## BaRh2In5, (010) film, about 8 Å thick (on the ordered crystal's own axes), with Zn for the outermost In
GGA-PBEsol results
electron work function: 3.91 eV

## A-type Y₂O₃(10-11) surface, 5.5 Å film
HSE results
calculated Eg: 2.27 eV
measured: bulk Y2O3 (Ia-3): band gap = 5.6 eV (approximate)

## Pd2PtGe2 (Cmc21), (100) surface, 5.7 Å film
HSE results
remark: doubtful: it includes the strain energy of another functional's geometry
specific surface energy: 1.16 J/m²

## Li2PtAl (F-43m), neutral Li-on-Al antisite, 64-atom cell, from the pure elements
mBEEF results
remark: doubtful: it includes the strain energy of another functional's geometry
defect formation enthalpy ΔHf: 1.12 eV

## YScAl₂N₄ (R3m, No. 160), Zr dopant on an Y site, 1 in 4
HSE results
remark: doubtful: it includes the strain energy of another functional's geometry
energy of substitution: -0.61 eV

## GeS₂ (P4₂/nmc, No. 137)
r²SCAN+D3(BJ) results
cell volume per atom: 22.1 A^3/atom
measured: GeS2 (I-42d): volume = 22.88 Å³/atom (diffraction)

## UMnO4 (Imma), neutral Mn-on-U antisite, 24-atom cell
r²SCAN results
net μ_spin per cell: 21 μB
largest on-site spin moment: 3.938 μB

## α-LaB₃O₆, In dopant on a B site (3-fold site), 1 in 12
GGA-PBEsol results
remark: doubtful: the cell isn't fully relaxed
energy of substitution: 4.26 eV

## In₅P₄Sb (Imm2, No. 44)
r²SCAN results
cell volume per atom: 27.4 A^3/atom

## NbWCo4 (P-3m1), Ti substituting for Nb, 1 in 6
GGA-PBEsol results
energy of substitution: -0.31 eV

## Ra₂FeTaO₆ (Fm-3m, No. 225), neutral O vacancy, 40-atom cell
GGA-PBEsol results
remark: not the ground state
net μ_spin per cell: 18 μB
largest on-site spin moment: 3.803 μB

## CdSnZn2Te4 (I-4), Sb substituting for Cd, 1 in 4
LDA results
remark: doubtful: it includes the strain energy of another functional's geometry
energy of substitution: 1.85 eV

## CaAl₂O₄ (P2₁/m, No. 11), vanadium dopant on a Ca site, 1 in 4
r²SCAN+rVV10 results
net μ_spin per cell: 3 μB
largest on-site spin moment: 2.444 μB

## Mg₂Sc₂MnS₆ (C2/m, No. 12)
PBEsol+DMFT results
maximum dynamically screened moment of a d shell in the paramagnetic state: 4.756 μB
instantaneous d-shell moment (maximum over sites): 4.782 μB

## Hf6PtP2 (P-62m)
r²SCAN results
unit-cell edge length a: 7.352 Å
c-axis length: 3.574 Å
ρ_calc: 13.18 g/cm³
average nearest-neighbor distance ⟨dNN⟩: 2.730 Å
minimum atomic pair distance r_min: 2.635 Å

## VNiGe(010) surface (P2₁/m, No. 11), 10.1 Å film
r²SCAN results
D(E) averaged from about 0.2 eV below to about 0.2 eV above EF: 0.748 states/eV per atom

## SeO2 (P212121), N substituting for O (1-fold site), 1 in 16
HSE06+D3 results
calculated largest energy gap near the Fermi level: 2.291 eV
calculated HOMO-LUMO energy gap ΔEHL: 2.291 eV
net μ_spin per cell: 1 μB
largest on-site spin moment: 0.614 μB

## Y5ScPt6 (C2/m), neutral Y vacancy (next to 8 Pt, 2 Sc and 4 Y), 24-atom cell
r²SCAN results
D(E) averaged from about 0.4 eV below to about 0.4 eV above EF: 0.560 states/eV per atom

## In₂SeS₄ (C2/m, No. 12)
r²SCAN+D3(BJ) results
ρ_calc: 4.237 g/cm³
average nearest-neighbor distance ⟨dNN⟩: 2.453 Å
unit-cell edge length a: 12.16 Å
cell parameter along the b axis: 3.780 Å
c-axis length: 8.956 Å
lattice angle β of the conventional cell: 123.7 °

## Ir₈In(100) surface (I4/mmm, No. 139), 8.2 Å film
r²SCAN+SOC results
D(E) averaged from about 0.2 eV below to about 0.2 eV above EF: 1.276 states/eV per atom

## RbKMnF₆ (F-43m, No. 216)
HSE results
net spin moment: 0.33 μB/atom

## CdS (P4₂/mnm, No. 136)
GGA-PBEsol results
cell volume per atom: 26.1 A^3/atom
measured: CdS (F-43m): volume = 24.81 Å³/atom (diffraction)

## BaSrCdAs₂ (Cmc2₁, No. 36)
PET-OMat-S (machine-learned potential) results
wavenumber of the lowest-lying optical phonon at the Brillouin zone centre (negative if imaginary): 58.67 1/cm

## In₄Ga₃P₂As₅ (R3m, No. 160), neutral In vacancy (site 2 of 4), 42-atom cell, from the pure elements
HSE results
remark: doubtful: it includes the strain energy of another functional's geometry
defect formation enthalpy ΔHf: 3.86 eV

## CoNi₂, thin film exposing the (0001) face, about 12 Å thick ({111} on the underlying cubic axes), with Cu for the outermost Ni
BLYP results
net spin moment: 0.76 μB/atom

## PtSbS (P2₁3, No. 198)
r²SCAN results
unit-cell edge length a: 6.242 Å
measured: a = 6.174 Å (ullmannite-type cubic, 300 K, powder X-ray diffraction)

## HgZn₄Te₅(11-20) surface (R3m, No. 160), 6.5 Å film
GGA-PBEsol results
ionisation energy: 5.16 eV

## La₅Ga₂Sn (I4/mcm, No. 140), neutral La on the Ga site, 32-atom cell, from the pure elements
HSE results
remark: doubtful: it includes the strain energy of another functional's geometry
defect formation enthalpy ΔHf: 1.87 eV

## Mg₈RuRh₃Ir₂Au₂ (Pm, No. 6)
optB88-vdW results
remark: doubtful: it includes the strain energy of another functional's geometry
ΔH_mix relative to Mg₄Rh₂IrAu (R-3m) and Mg₄Ru₂IrAu (R-3m): 0.623 meV/atom

## In₂GaAlTe₄(100) surface (I-42m, No. 121), 12.4 Å film
GGA-PBEsol results
specific surface energy: 0.21 J/m²

## YLuO₃(0001) surface (R-3, No. 148), 9.9 Å film
HSE results
average nearest-neighbor distance ⟨dNN⟩: 2.152 Å
distance between the top and bottom atomic planes of the slab: 8.508 Å
minimum atomic pair distance r_min: 2.057 Å

## NiSnSb(0001) surface (R-3m, No. 166), 14.1 Å film
r²SCAN results
calculated Eg: 0.00 eV